Calculated properties

compound  symmetry  system  theory  remark  result  experiment
Mg2ZrO4  C2/m  -  SevenNet-0 (machine-learned potential)  -  formation energy -2.95 eV per atom  -
Sn2PtS6  No. 12  -  rev-vdW-DF2  without LO-TO splitting  highest Γ-point phonon frequency 333 cm⁻¹  -
Pd5Ni  No. 123  -  r²SCAN+SOC  -  magnetic moment 0.42 μ_B/atom  -
stannite Cu2HgGeS4  No. 121  -0.5% (110) biaxial strain  GAM  -  volume 21.3 Å3/atom  unstrained Cu2HgGeS4 (I-42m): volume 19.84 Å³/atom (diffraction)
LiInSSe  No. 24  +3% [100] uniaxial strain, lateral dimensions fixed  DFT (r2SCAN)  -  calculated min. direct gap 2.336 eV  -
Be2Cd2STe3  Pmm2  on the lattice of Be2Hg2STe3  HISS  without LO-TO splitting  highest Γ-point phonon frequency 509 cm⁻¹  -
TiGeS2Se2  No. 164  -  r²SCAN+rVV10  -  softest optical mode frequency at q = 0 (negative if unstable) 22.60 cm⁻¹  -
GaAl3N3P  No. 8  (010) biaxial strain, ε∥ = +3%, ε⊥ = 0  HISS  doubtful  calculated bandgap 0.61 eV  -
Co2HfSi2  No. 139  +1.2% [100]/[001] shear strain  hybrid DFT (HSE06)  -  softest optical mode frequency at q = 0 (negative if unstable) 139.7 cm⁻¹  -
Cu2GeS2Se  No. 44  +1% (001) biaxial strain  HISS  doubtful  calculated bandgap 1.19 eV  -
RbCsI2Se6  No. 6  -  PBE0  doubtful  calculated min. direct gap 1.470 eV  -
Bi4Se3  No. 166  -  GFN1-xTB (tight binding)  -  volume 27.7 Å3/atom  -
La3In2Ge  No. 164  -  optPBE-vdW  -  volume 29.6 Å3/atom  -
GeO (germanium monoxide)  No. 198  -  DFT (PBEsol)  -  static dielectric constant 18.0  -
Mg2Zn2Se3Te  No. 8  -  HSEsol  doubtful  mh* (harmonic average over directions) 0.328 m0  -
Au2HgSiSSe3  Cm  -  DFT (r2SCAN)  without LO-TO splitting  highest Γ-point phonon frequency 489 cm⁻¹  -
SrMg2TeO6  R-3  at 2.5 GPa  GW (G0W0@HSE06)  -  calculated min. direct gap 6.846 eV  -
BaScLiSSe2  No. 63  (100) biaxial strain, ε∥ = +2%, ε⊥ = 0  DFT (PBEsol)  -  static dielectric constant 20.4  -
In4SbAs5  No. 44  in the unit cell of In4GaAs5  DFT (r2SCAN)  -  softest optical mode frequency at q = 0 (negative if unstable) -33.50 cm⁻¹  -
Ga2S2Se  No. 44  -  DFT (r2SCAN)  -  lattice parameter along the a axis 3.701 Å; cell length b 11.45 Å; cell length c 5.401 Å; density 4.101 g/cc; mean nearest-neighbour distance 2.327 Å  -
MgH2  Fm-3m  -  DFT (PBEsol)  -  transverse elastic wave velocity in the polycrystal 3.578 km s⁻¹; Debye temperature from elastic constants 580.7 K  -
Sc4As3S  No. 65  (001) biaxial strain, ε∥ = +2%, ε⊥ = 0  r²SCAN+SOC  -  calculated bandgap 0.00 eV  -
LiLa2CuO2S2  No. 115  +0.8% (100) biaxial strain  DFT (PBEsol)  -  volume 16.7 Å3/atom  -
SrCO3 (strontium carbonate)  No. 160  -  DFT (PBEsol)  -  volume 12.6 Å3/atom  SrCO3 (Pnma): volume 12.95 Å³/atom (diffraction)